hexagonal barium platinate [P6_3mc]; DFT-HSE06; calculated E$_{gap}$: 3.7 eV
HfCaS$_{3}$ [Pnma]; DFT-HSE06; calculated E$_{gap}$: 2.3 eV
Ga$_{2}$GeTe [I-42d]; DD-RSH-CAM with spin-orbit coupling; calculated E$_{gap}$: 1.1 eV
Ba$_{2}$OTe [P4/nmm]; DFT-HSE06; calculated E$_{gap}$: 2.6 eV; vs experimental value: optical gap 3.0 eV (approximate value)
rhombohedral Bi$_{2}$Te$_{3}$; r²SCAN+rVV10; calculated E$_{gap}$: 0.7 eV; vs experimental value: band gap 0.14 eV (rhombohedral, ceramic, 300 K, FTIR optical absorption)
Ga$_{2}$HgSe$_{3}$ [Pmma]; DFT-HSE06; calculated E$_{gap}$: 0.9 eV
BaCoSbH2 [P63/mmc]; DFT-r2SCAN; calculated E$_{gap}$: 0.0 eV
Si$_{2}$BP [P-4m2]; DFT-HSE06; calculated E$_{gap}$: 0.0 eV